First-principles data

Crystal & Symmetry & System & measured & Functional & Result \\
\hline
MgIn2SnAs4 & I-42m & Ca substituting for Mg, 1 in 4 & - & r2SCAN & theoretical width of the largest electronic gap close to E$_F$ 0.582 eV; theoretical energy of the lowest unoccupied state relative to the highest occupied state 0.582 eV \\
ilmenite ZnSnO$_3$ & - & - & band gap 3.7 eV (powder, optical absorption) & r2SCANh & theoretical width of the largest electronic gap close to E$_F$ 3.176 eV; theoretical energy of the lowest unoccupied state relative to the highest occupied state 3.176 eV \\
wurtz-stannite MgCu$_2$SiS$_4$ & - & Se-on-S substitution (Se$_{S}$) (site 2 of 3), 1/16 substitution & undoped MgCu2SiS4 (orthorhombic, Pmn21): band gap 3.2 eV & M08-SO & theoretical width of the largest electronic gap close to E$_F$ 5.236 eV; theoretical energy of the lowest unoccupied state relative to the highest occupied state 5.236 eV \\
BiN9 & P-1 & neutral N vacancy (site 3 of 9), 40-atom cell & - & HSE06+D3(BJ) & theoretical width of the largest electronic gap close to E$_F$ 2.652 eV; theoretical energy of the lowest unoccupied state relative to the highest occupied state 0.000 eV \\
Cs3FeBr5 & I4/mcm & Se substituting for Br (next to 1 Fe), 1 in 20 & - & HSE06 & theoretical width of the largest electronic gap close to E$_F$ 2.644 eV; theoretical energy of the lowest unoccupied state relative to the highest occupied state 2.644 eV; net spin magnetization integrated over the cell 17 μB; max. atomic spin moment m$_s$ 3.841 μB \\
HfSnO$_4$ & I$\bar{4}$m2 & - & - & DD-r2SCANH & theoretical width of the largest electronic gap close to E$_F$ 5.940 eV; theoretical energy of the lowest unoccupied state relative to the highest occupied state 5.940 eV \\
SnI$_2$O$_6$F$_2$ & P2$_1$ & - & band gap 4.08 eV & r2SCAN+D3(BJ) & theoretical width of the largest electronic gap close to E$_F$ 4.031 eV; theoretical energy of the lowest unoccupied state relative to the highest occupied state 4.031 eV \\
RbKAuP & Amm2 & neutral K self-interstitial (K$_{i}$), supercell size: 32 atoms & - & HSE06 & theoretical width of the largest electronic gap close to E$_F$ 1.466 eV; theoretical energy of the lowest unoccupied state relative to the highest occupied state 0.000 eV \\
In2GaAs3 & R3 & Hf substituting for In (site 2 of 2), 1 in 8 & - & HSE06 & theoretical width of the largest electronic gap close to E$_F$ 0.808 eV; theoretical energy of the lowest unoccupied state relative to the highest occupied state 0.000 eV \\
In$_2$Al$_3$PAs$_4$ & I$\bar{4}$m2 & - & - & HSE06 & theoretical width of the largest electronic gap close to E$_F$ 1.748 eV; theoretical energy of the lowest unoccupied state relative to the highest occupied state 1.748 eV \\
HfSn$_3$SSe$_7$ & P3m1 & - & - & rMS-RPBEl & theoretical width of the largest electronic gap close to E$_F$ 0.680 eV; theoretical energy of the lowest unoccupied state relative to the highest occupied state 0.680 eV \\
In$_3$Al$_2$PAs$_4$ & Imm2 & - & - & HSE06 & theoretical width of the largest electronic gap close to E$_F$ 1.347 eV; theoretical energy of the lowest unoccupied state relative to the highest occupied state 1.347 eV \\